DFT results

wolframite WNiO4 by vdW-DF2 => volume 11.5 Å³ per atom; vs experiment: volume 10.65 Å³/atom (diffraction)
monoclinic Sn2InAu8 in C2/m by DFT (LDA) => volume 18.2 Å³ per atom
ZrPt6Cu in P4/mmm by r²SCAN+rVV10 => volume 15.3 Å³ per atom
Zr4Pt4SnGeSi2 in Pm, +1.2% uniaxial strain along [001] by DFT-PBEsol => volume 19.5 Å³ per atom
cubic RuCaO3 by SCAN+rVV10 => volume 11.7 Å³ per atom; vs experiment: RuCaO3 (Pnma): volume 11.29 Å³/atom (diffraction)
rhombohedral ordered Mg0.75Cd0.25O in R-3m by MACE-MPA-0 (machine-learned potential) => volume 10.6 Å³ per atom
cubic CuAg7 in Fm-3m by BEEF-vdW => volume 17.9 Å³ per atom
cubic AgFr2Cl6 in Fm-3m, at a pressure of 1.5 GPa by DFT (r2SCAN) => volume 28.6 Å³ per atom